| Compound | Space group | Case | expt. | Method | Calculated band gap [eV] |
|---|---|---|---|---|---|
| tin monoselenide | Fm-3m, #225 | using the BiSe cell parameters | unstrained SnSe (orthorhombic GeS type, Pnma): band gap 0.9 eV | AM05 | 0.00 |
| A15 V3Au | - | - | band gap 0 eV (A15, a metal, no gap) | GGA-PBE | 0.00 |
| Pb5Ge3O8 | Cm, #8 | - | - | HSE06@PBE | 1.77 |
| ScGaN2 | P-3m1 | - | - | r²SCAN | 0.92 |